{"formula": "CdZnMg2S3Se", "sg": "P4/mmm", "xc": "HSEsol", "remark": "doubtful: it includes the strain energy of another functional's geometry", "Mg2Cd2S3Se–Mg2Zn2S3Se mixing energy (P4/mmm endmembers as reference) [meV/atom]": 24.07}
{"formula": "ZnCu2SiSe4", "sg": "I-42m", "case": "V_Cu×, 32-atom cell", "xc": "DFT-HSE06", "calculated largest gap near EF [eV]": 1.719, "calculated electronic gap between occupied and empty levels [eV]": 0.000, "expt.": "ZnCu2SiSe4 (Pmn21): band gap 2.35 eV (roughly, a direct gap, at room temperature, by electrolyte electroreflectance, on a single crystal)"}
{"formula": "CuCsSe", "sg": "Cmcm", "case": "(100) surface plane, 8.2 Å film", "xc": "DFT-HSE06", "surface formation energy [J m⁻²]": 0.28}
{"formula": "NiRhFeMo", "sg": "I-4m2", "case": "Mo_Ni×, 36-atom cell", "xc": "DFT-r2SCAN", "density of states N(E) averaged over approximately EF ± 0.4 eV [states/eV per atom]": 0.711, "spin polarization around the Fermi energy [%]": -14.22, "M_tot per cell [μB]": 23.29, "largest single-site spin moment (m_max) [μB]": 2.876}
{"formula": "Ni6SnMn", "sg": "Fm-3m", "xc": "OFR2", "net magnetic moment μ [μ_B/atom]": 0.68}
{"formula": "Ca2IrGaO6", "sg": "C2/m", "case": "Si substituting for Ga, 1 in 4", "xc": "DFT-HSE06", "substitution energy [eV]": -2.52}
{"formula": "WC-type WN", "case": "Sr_W, 1 in 18", "xc": "DFT-PBEsol", "substitution energy [eV]": -0.15}
{"formula": "Hf3Ge", "sg": "P1", "case": "V_Ge×, 32-atom cell, Ge-rich", "xc": "DFT-HSE06", "remark": "doubtful: it includes the strain energy of another functional's geometry", "formation energy E_f [eV]": 3.97}
{"formula": "CdTlBr3", "sg": "Pnma", "case": "(001) surface plane, 7.6 Å film", "xc": "HISS", "calculated band gap Eg [eV]": 4.68}
{"formula": "Ti4N3", "sg": "Cmmm", "case": "Mo_Ti (5-fold site), 1 in 16", "xc": "DFT-r2SCAN", "a-axis length [angstrom]": 5.973, "unit cell dimension b [angstrom]": 8.396, "c [angstrom]": 2.997, "mean dopant-site bond length (CN = 5) [angstrom]": 2.178, "ΔV_atom/V_atom [%]": 0.098}
{"formula": "NiCo2Ru", "sg": "P4/mmm", "case": "V_Ru×, 32-atom cell", "xc": "DFT-HSE06", "M_tot per cell [μB]": 54.15, "largest single-site spin moment (m_max) [μB]": 2.252}
{"formula": "Ni2PtRh", "sg": "P4mm", "case": "(110) surface plane, 7.5 Å film", "xc": "DFT-PBEsol", "vacuum work function [eV]": 5.30}
{"formula": "AgCsCl3", "sg": "I4/mmm", "case": "V_Ag× (6-fold site), 40-atom cell", "xc": "DFT-PBEsol", "density of states N(E) averaged over approximately EF ± 0.4 eV [states/eV per atom]": 0.250}
{"formula": "ordered Hf0.5Ti0.5N", "sg": "R-3m", "case": "Hf_Ti×, 28-atom cell", "xc": "MGGAC", "density of states N(E) averaged over approximately EF ± 0.4 eV [states/eV per atom]": 0.371}
{"formula": "Y5Ag2In", "sg": "I4/mcm", "case": "neutral O interstitial, 32-atom cell, from the pure elements", "xc": "DFT-r2SCAN", "formation energy E_f [eV]": -6.63}
{"formula": "PbBaF6", "sg": "R-3m", "case": "O_F, 8.33% O", "xc": "DFT (LDA)", "M_tot per cell [μB]": 1, "largest single-site spin moment (m_max) [μB]": 0.833}
{"formula": "Ga2Te5", "sg": "C2/m", "xc": "r²SCAN+D3(BJ)", "mean Te NN distance [angstrom]": 2.703}
{"formula": "Ni2MgAsO6", "sg": "R3", "xc": "AM05", "density of states N(E) averaged over approximately EF ± 0.4 eV [states/eV per atom]": 0.336, "spin polarization around the Fermi energy [%]": 38.10, "largest single-site spin moment (m_max) [μB]": 1.248}
{"formula": "TaZr2Hf2S10", "sg": "P-3m1", "xc": "r²SCAN-L", "density of states N(E) averaged over approximately EF ± 0.4 eV [states/eV per atom]": 0.218}
{"formula": "MoAl5", "sg": "C2/c", "case": "Pb substituting for Mo, 1 in 6", "xc": "DFT-r2SCAN", "density of states N(E) averaged over approximately EF ± 0.4 eV [states/eV per atom]": 0.349}
{"formula": "Mg3VRh4", "sg": "P4/mmm", "xc": "DFT-PBEsol", "atomic volume [A^3/atom]": 14.3}
{"formula": "Pt5CrP", "sg": "P4/mmm", "xc": "PBEsol+DMFT", "maximum long-time d-shell magnetic moment in the paramagnetic phase [μB]": 3.651, "maximum equal-time d-shell moment [μB]": 3.861}
{"formula": "SnLi8GeO8", "sg": "Amm2", "xc": "GW (G₀W₀@HSE06)", "calculated band gap Eg [eV]": 6.41}
{"formula": "ScZrS", "sg": "P4/nmm", "xc": "AM05", "remark": "doubtful: it includes the strain energy of another functional's geometry", "ΔHf [eV/atom]": -1.24}